{"compound": "Mo3Nb2Ti2", "space_group": "C2/m, no. 12", "method": "r²SCAN", "average Bader volume of Ti [Å³]": 10.9, "average Bader volume of Nb [Å³]": 17.0, "average Bader volume of Mo [Å³]": 19.8}
{"compound": "ZrSiAs", "space_group": "P4/nmm, no. 129", "method": "r²SCAN", "electron occupation of the 4d subshell per zirconium atom": 3.1, "occupied Zr 4d band center relative to the Fermi level [eV]": -2.32, "electron occupation of the 3p subshell per silicon atom": 2.8, "electron occupation of the 4s subshell per arsenic atom": 1.6, "occupied As 4s band center relative to the Fermi level [eV]": -10.52, "electron occupation of the 4p subshell per arsenic atom": 3.5}
{"compound": "MnAl2Sb2P6O24", "space_group": "R-3, no. 148", "method": "r2SCAN+U", "effective hole mass parallel to the ab plane [m₀]": 7.5, "hole mass parallel to the c-axis [m₀]": 5.3}
{"compound": "AgTi3C", "space_group": "Pm-3m, no. 221", "method": "r²SCAN", "Fermi-level DOS projected onto Ti 3d orbitals (per eV per Ti atom)": 0.67, "Fermi-level DOS projected onto Ag 4d orbitals (per eV per Ag atom)": 0.13, "Fermi-level DOS projected onto C 2p orbitals (per eV per C atom)": 0.045}
{"compound": "SrPdH3", "space_group": "Pm-3m", "method": "r²SCAN", "optical absorption per unit volume of a small spherical particle in water between 400 and 700 nm [μm²/μm³]": 46, "optical absorption per unit volume of a small spherical particle in water between 700 and 1350 nm [μm²/μm³]": 5.1}
{"compound": "BiGa2Sc8", "space_group": "C2/m, no. 12", "method": "r²SCAN", "electron occupation of the 3d subshell per scandium atom": 1.9, "occupied Sc 3d band center relative to the Fermi level [eV]": -1.19, "electron occupation of the 4s subshell per gallium atom": 1.3, "occupied Ga 4s band center relative to the Fermi level [eV]": -6.55, "electron occupation of the 4p subshell per gallium atom": 2.8, "occupied Ga 4p band center relative to the Fermi level [eV]": -2.00}
{"compound": "C18H10Cl2N2", "space_group": "P21/c, no. 14", "method": "r2SCAN+rVV10", "cell volume per atom [Å3/atom]": 10.0, "experimental value": "volume 10.05 Å³/atom (113 K, diffraction)"}
{"compound": "CrMn3P6Te2O24", "space_group": "P1, no. 1", "method": "r2SCAN+U", "second-order elastic constant C45 [GPa]": -1.3, "second-order elastic constant C46 [GPa]": 3.6, "second-order elastic constant C56 [GPa]": -12.8}
{"compound": "Pd3Ca2Si", "space_group": "R-3m, no. 166", "method": "r²SCAN", "theoretical VBM–CBM gap [eV]": 0.00}
{"compound": "Bi2ZnHg2Cs4", "space_group": "C2/m, no. 12", "method": "r2SCAN+rVV10", "principal component of the electric field gradient at the cesium site [×10²¹ V/m²]": 5.16, "(V_xx − V_yy)/V_zz at the Cs site": 0.53, "magnitude of the Cs quadrupole coupling constant [MHz]": 0.428, "highest Cs NQR frequency [MHz]": 0.089, "principal component of the electric field gradient at the zinc site [×10²¹ V/m²]": -14.7, "(V_xx − V_yy)/V_zz at the Zn site": 0.06}
{"compound": "TlRbSe3", "space_group": "Cmc21, no. 36", "method": "r2SCAN+rVV10", "minimum Se–Se interatomic distance [angstrom]": 2.39, "Tl–Se nearest-neighbor distance [angstrom]": 3.23, "Rb–Se nearest-neighbor distance [angstrom]": 3.45}
{"compound": "Ca5Pt2Ag2", "space_group": "Cmce", "method": "r²SCAN", "avg. Bader charge (Ca) [e]": 1.34, "avg. Bader charge (Pt) [e]": -1.93, "avg. Bader charge (Ag) [e]": -1.42}